Computed values

Ir4PdAuZn6 (#139) (uniaxial strain ∥ [001]: +2%) was studied in GGA-PBEsol, where its lowest zone-center optical phonon frequency (negative if imaginary) equals 62.19 cm^-1.
Within r²SCAN, Fe5NiGa2 (#139) ((100)-plane biaxial strain: -2%) is found to have a N(E) within ~0.2 eV of EF of 0.524 states/eV per atom, a spin polarisation near the Fermi level of -60.23 %, a highest spin magnetic moment among all atomic sites of 2.657 μB, an energy difference ΔE with respect to the unstrained lattice of 11.47 meV atom⁻¹ and an avg. in-plane stress (+ = tension) of -8.090 GPa.
Within r²SCAN, MgCd3Hg2Te6 (P3m1) (+2.4% uniaxial strain along [1-100]) (remark: without LO-TO splitting) is found to have a highest-frequency Γ mode without LO–TO splitting of 258 cm^-1.
In the lab, SrAl2Si2O8 (P-3) shows c = 7.56 Å (powder XRD). In the lab, SrAl2Si2O8 (phase not stated) shows a density of 3.12 g/cm³ (specific gravity). SrAl2Si2O8 (#147) was studied in HSE, where its density equals 3.028 g/cm3, its average nearest-neighbor distance equals 1.705 angstrom, its a-axis length equals 5.195 angstrom, its unit cell dimension c equals 7.642 angstrom and its average distance from the Sr site to its 6 nearest neighbors equals 2.609 angstrom.
ZrPd2Cu (#139) was studied in GGA-PBEsol, where its room-temperature resistivity equals 10 uOhm cm.
Within r²SCAN, KNa2H3 (#71) is found to have a static k value of 11.
Within MS1, merenskyite (PdTe2) (uniaxial strain ∥ [11-20]: +2%) is found to have a N(E) within ~0.2 eV of EF of 0.465 states/eV per atom, a mean carrier speed at the Fermi energy of 6.663 10⁵ m/s, an energy difference ΔE with respect to the unstrained lattice of 2.608 meV atom⁻¹ and a σ (uniaxial, tension positive) of 1.806 GPa.
Within PBEsol+DMFT, Y2VCu3 (#166) is found to have a maximum dynamically screened moment of a d shell in the paramagnetic state of 2.882 μB and a maximum equal-time d-shell moment of 3.208 μB.
Within r2SCAN+rVV10, Ba2LiAuAs2 (#187) ((10-10)-plane biaxial strain: -2%) is found to have a mean atomic volume of 26 Å³ per atom.
Within r²SCAN, MoWGe4 (Cmmm) (at 6 GPa) (remark: without LO-TO splitting) is found to have a highest-frequency Γ mode without LO–TO splitting of 281 cm^-1.
Within GGA-PBEsol, Mn10PbSi (#12) (remark: doubtful) is found to have a mean atomic volume of 12 Å³ per atom.
SrNiSi (P4/nmm) (+0.5% biaxial strain in the (001) plane) was studied in r²SCAN, where its lowest zone-center optical phonon frequency (negative if imaginary) equals 82.81 cm^-1.
Within GGA-PBEsol, Ca2WSeO8 (#82) is found to have a ΔHf of -2.2 eV per atom.
Within WC, TiTa2Mo (#225) is found to have a N(E) within ~0.2 eV of EF of 1.447 states/eV per atom and a mean carrier speed at the Fermi energy of 4.586 10⁵ m/s.
Within r²SCAN, CdGaAsSe (#160) (remark: without LO-TO splitting) is found to have a highest-frequency Γ mode without LO–TO splitting of 245 cm^-1.
AgMgAlTe3 (#8) was studied in GGA-PBEsol, where its effective mass of electrons equals 0.14 m_e.
HfZr2TiO8 (P-42m) (+1% biaxial strain in the (100) plane) was studied in PET-OMat-S (machine-learned potential), where its mean atomic volume equals 11 Å³ per atom.
Within HSE, ordered Mg0.5Zn0.5Y (#225) is found to have a ΔHf of -0.2 eV per atom.
Within r²SCAN, Li3TaO4 (C2/m) is found to have a ΔHf of -2.7 eV per atom.
Ga2Al2As3Sb (Cmm2) was studied in PET-OMAD-S (machine-learned potential) (remark: without LO-TO splitting), where its highest-frequency Γ mode without LO–TO splitting equals 352 cm^-1.
NaAgC2 (#123) was studied in PET-MAD-S 1.6 (machine-learned potential), where its isotropic shear modulus μ (Hill approximation) equals 21.37 GPa, its Hill-averaged Young's modulus equals 54.80 GPa, its elastic constant C11 equals 40.97 GPa, its elastic constant C12 equals 17.69 GPa, its elastic constant C13 equals 4.93 GPa and its elastic constant C33 equals 367.2 GPa.
ordered WSe0.5STe0.5 (#8) (uniaxial strain ∥ [001]: +1%) was studied in r2SCAN+rVV10, where its lowest zone-center optical phonon frequency (negative if imaginary) equals 20.29 cm^-1.
B2NP (#115) ((110)-plane biaxial strain: -3%) was studied in evGW0@r2SCAN, where its theoretical band gap equals 2.0 eV.
ordered SrZn1.5Hg0.5Al2 (#38) was studied in SCAN, where its N(E) within ~0.4 eV of EF equals 0.345 states/eV per atom.